LaCo2As2 (Fmmm, no. 69) / r2SCAN meta-GGA / net spin moment: 0.40 μ_B/atom [lab value: LaCo2As2 (I4/mmm): net moment = 0.176 μB/atom (with 1.98 Co atoms per formula unit, at 10 K, from the magnetisation in a field, on a polycrystal)]